{"formula": "Bi2Te", "sg": "P-3m1, no. 164", "xc": "r2SCAN", "photon-energy span of the hyperbolic band [eV]": 0.00, "chroma C*": 5, "color coordinate L*": 85, "a*": -2, "b* color value (+ yellow, − blue)": -5, "total solar absorptance of a smooth, flat surface [%]": 39}
{"formula": "Ge13Si4", "sg": "Fd-3m", "xc": "HSE06", "calculated minimum direct energy gap [eV]": 1.58, "calculated band gap including spin-orbit coupling [eV]": 1.57, "ρ [g/cm3]": 4.05, "formation energy with respect to competing phases [meV atom⁻¹]": 43}
{"formula": "SnSi", "sg": "P6_3mc, no. 186", "xc": "HSE06", "calculated energy gap [eV]": 0.71}
{"formula": "MgAl2S4", "sg": "Imma, no. 74", "xc": "r2SCAN", "formation enthalpy [eV/atom]": -1.36}
{"formula": "Nb", "sg": "Im-3m", "experiment": "volume 18.56 Å³/atom (diffraction)", "xc": "r2SCAN", "atomic volume [Å³ per atom]": 18.0}
{"formula": "Hg(IO3)2", "sg": "P3", "xc": "r2SCAN+rVV10", "B0 [GPa]": 38}
{"formula": "Pb4Sn2SbAsO13", "sg": "C2, no. 5", "case": "temperature: 300", "xc": "r2SCAN", "max. principal κL (300 K, BTE, r2SCAN) [W m-1 K-1]": 1.47, "r2SCAN-BTE orientationally averaged lattice thermal conductivity at 300 K in the isotopically pure limit [W m-1 K-1]": 1.33, "Γ_4ph/Γ_total of heat-carrying phonons at 300 K (r2SCAN, BTE) [%]": 19.8, "mean free path above which phonons carry half of the heat at 300 K (Boltzmann transport, r²SCAN) [nm]": 2.6, "κL along a at 300 K (BTE, r2SCAN) [W m-1 K-1]": 1.35, "κ_lat,b (300 K, BTE, r2SCAN) [W m-1 K-1]": 1.23}
{"formula": "Th(CN2)2", "sg": "Fddd, no. 70", "xc": "r2SCAN", "shear modulus [GPa]": 47, "Young's modulus [GPa]": 125}